Computed values

| Compound | Symmetry | Functional | Remark | Result | measured |
|---|---|---|---|---|---|
| hexagonal yttrium disilicide | - | PBEsol | - | density of states within about 0.2 eV of the Fermi energy 0.602 states/eV per atom | - |
| Pb2ZrSnO6 | P4mm | PBEsol | - | density ρ 8.493 g/cm³; mean nearest-neighbour distance 2.141 Å; lattice parameter a 4.121 Å; lattice parameter c 8.294 Å; mean distance d_avg of the 6 nearest atoms from the Zr site 2.084 Å | - |
| L12 FePd3 | - | PBEsol | - | magnetic moment per atom 1.08 Bohr magnetons per atom | saturation moment per atom = 1.147 μB (experimental moment per unit cell) |
| MgSb2 | I4/mmm, no. 139 | PET-OMat-S (machine-learned potential) | doubtful: it relaxed to a cell whose proportions differ from the given one's by over 8% | heat of formation 0.01 eV/atom | - |